First-principles data

Crystal & Space group & System & measured & Theory & Average volume per atom [Å^3/atom] \\
\hline
ordered Cd$_{0.8}$Zn$_{0.2}$Te & I$\bar{4}$m2, No. 119 & - & - & PBEsol & 32.9 \\
Ge7Si3 & R3m & +2.4% biaxial strain in the (11-20) plane & - & r2SCAN & 22.8 \\
Ge2 Sn1 & P$\bar{3}$m1, No. 164 & biaxial ε$_∥$ = +1%, (0001) plane & - & r2SCAN+SOC & 27.3 \\
Ge1 S1 Tl2 & I$\bar{4}$2d, No. 122 & - & - & HSE06 & 30.2 \\
MgPd2Au & C2/m & - & - & PBEsol & 15.5 \\
ordered ZnSe$_{0.125}$Te$_{0.875}$ & P$\bar{4}$2m, No. 111 & - & - & PET-MAD-S 1.6 (machine-learned potential) & 27.7 \\
BeCd3ZnTe5 & R3m & - & - & PBEsol & 30.4 \\
Mg2AuGaSe4 & I-42m & - & - & MN15 & 25.3 \\
Ba2HfZrN4 & I-4 & - & - & r2SCAN & 19.3 \\
ullmannite-type IrSbS & - & - & IrSbS (Pca21): volume 18.23 Å³/atom (diffraction) & PET-OMAD-S (machine-learned potential) & 18.2 \\
Nb3Mo3RuCu & Pmm2 & - & - & PET-OMat-S (machine-learned potential) & 16.1 \\
Li1 Ru1 Sn1 Ta1 & F$\bar{4}$3m, No. 216 & - & - & SCAN & 15.3 \\